rev-vdW-DF2 run on B3N2Sb (#157) finished: direction-averaged hole mass m_h (harmonic mean) = 0.798 mₑ, G_VRH = 33.23 GPa, polycrystalline Young's modulus (Hill) = 77.43 GPa, Poisson's ratio (Hill) = 0.165
DFT (r2SCAN) run on RbFeBr4 (#123) finished: largest single-site spin moment (m_max) = 3.785 μB
DFT (r2SCAN) run on Pt2CuAl5 (Pm), +3% biaxial strain in the (010) plane, other dimensions held finished: D(E) averaged from about 0.2 eV below to about 0.2 eV above E_F = 0.289 states/eV per atom, mean biaxial stress (tension positive) = 8.582 GPa
DFT-PBEsol run on indium oxide (In2O3) (#148) finished: calculated minimum direct band gap = 1.208 eV [observed: In2O3 (Ia-3): optical gap = 3.7 eV]
MACE-MPA-0 (machine-learned potential) run on lanthanum scandate (LaScO3) (#156) finished: minimum optical phonon frequency ω_min at the Γ point (imaginary modes negative) = 23.13 cm-1
DFT (r2SCAN) run on rock-salt ZrC (Fm-3m) finished: average volume per atom = 13.1 Å³ per atom [observed: volume = 12.98 Å³/atom (298 K, diffraction)]
PBE+SOC run on body-centered cubic niobium finished: D(E) averaged from about 0.2 eV below to about 0.2 eV above E_F = 1.442 states/eV per atom, average v_F = 5.831 10⁵ m/s
SevenNet-l3i5+D3(BJ) (machine-learned potential) run on Pb3ZrTi2O9 (#8) finished: average volume per atom = 13.5 Å³ per atom
DFT (LDA) run on ZrMn4Al8 (#139) finished: average volume per atom = 13.5 Å³ per atom
MACE-MPA-0 (machine-learned potential) run on SnO (Cmce), started as Cmc21 (remark: doubtful: it includes the strain energy of another functional's geometry) finished: energy relative to the Cmce phase (form 1) = -0.050 meV/atom
AM05 run on Sr2VReS6 (#225) finished: average volume per atom = 20.1 Å³ per atom
PBE+D3(BJ) run on Sc2S2Se (#164) finished: average volume per atom = 27.0 Å³ per atom
DFT-PBE run on Ru3Ni (#187), +1% biaxial strain in the (0001) plane finished: minimum optical phonon frequency ω_min at the Γ point (imaginary modes negative) = 124.8 cm-1
r2SCAN+D4 run on Al2SeS (#187), +3% biaxial strain in the (0001) plane finished: CBM effective mass = 0.68 mₑ
DFT (LDA) run on H4MgZnO4 (C2/m), -0.75% uniaxial strain along [010] finished: average volume per atom = 7.3 Å³ per atom
PET-OMAD-S (machine-learned potential) run on antimony (Sb) (#191) finished: C44 = 7.39 GPa, Poisson's ratio (Hill) = 0.395, polycrystalline longitudinal elastic wave velocity v_l = 3.418 km/s, polycrystalline transverse sound velocity = 1.424 km/s, elastic Debye temperature θ_D = 157.9 K [observed: Sb (R-3m): Debye temperature = 211 K (low-temperature value); Sb (rhombohedral, R-3m): Poisson's ratio = 0.33 (polycrystal, derived from measured elastic moduli); Sb (α-As type, R-3m): longitudinal speed of sound = 3140 m/s, transverse speed of sound = 1800 m/s, or 1.8 km/s]
DFT-PBEsol run on Cu2NiSn (#225) finished: E_form = 0.00 eV atom⁻¹ [observed: Cu2NiSn (alloy, Fm-3m): formation enthalpy = -56.39 kJ/mol (298 K, tin solution drop calorimetry)]
DFT-PBE run on AlAgCu2 (#10) finished: mass density = 7.629 g cm⁻³, average nearest-neighbor distance = 2.674 Å, a = 4.499 Å, unit-cell edge length b = 2.891 Å, c = 4.546 Å, conventional-cell β = 105.3 degrees
PET-MAD-S 1.6 (machine-learned potential) run on BaSrZr2O6 (P4/mmm) finished: average volume per atom = 14.5 Å³ per atom
SevenNet-l3i5 (machine-learned potential) run on RuSTe (#8), +2% biaxial strain in the (001) plane finished: average volume per atom = 21.0 Å³ per atom
DFT (r2SCAN) run on In3AlSb4 (#8), +2% biaxial strain in the (010) plane finished: average volume per atom = 34.6 Å³ per atom
DFT-PBE run on LiAg2Ge (#225) finished: D(E) averaged from about 0.2 eV below to about 0.2 eV above E_F = 0.254 states/eV per atom, average v_F = 9.869 10⁵ m/s
DFT (r2SCAN) run on argutite (germanium dioxide) (remark: without LO-TO splitting) finished: highest optical phonon frequency at Γ = 853 cm-1 [observed: highest zone-centre phonon = 870 cm⁻¹ (rutile, single crystal, nonpolarized backscattering Raman)]
DFT-PBE run on cubic sodium tantalate (remark: doubtful) finished: direction-averaged hole mass m_h (harmonic mean) = 1.665 mₑ
PBE+D3(BJ) run on zinc-blende cadmium sulfide (#216) finished: bulk modulus = 58 GPa [observed: CdS (wurtzite, P63mc): bulk modulus = 62 GPa (298 K)]
DFT-PBE run on rock-salt zinc oxide (#225) finished: relative permittivity ε_r (electronic contribution, averaged over directions) = 5.534, directionally averaged long-wavelength refractive index = 2.353, extraordinary minus ordinary refractive index = 0.000 [observed: ZnO (2H, P63mc): electronic permittivity = 3.72; ZnO (zincite, P63mc): refractive index = 2.013 (at 589 nm), size of the birefringence = 0.016 (at 589 nm, uniaxial positive)]
GFN1-xTB (tight binding) run on Co4GeSi3 (#146), -2.25% biaxial strain in the (0001) plane finished: average volume per atom = 11.4 Å³ per atom
DFT (LDA) run on TiVSiGe (Pm), -1.6% biaxial strain in the (010) plane finished: average volume per atom = 13.6 Å³ per atom
DFT-PBE run on PbZn3S4 (R3m) finished: calculated band gap E_g = 0.88 eV
DFT (LDA) run on Sn3C2Ge (#156), at 12 GPa finished: D(E) averaged from about 0.4 eV below to about 0.4 eV above E_F = 0.174 states/eV per atom
DFT-PBE run on Tb2Mn12Si7 (#174) finished: average volume per atom = 13.8 Å³ per atom
DFT-PBE run on TiCo2As12 (#15) finished: net magnetization = 0.00 μB/atom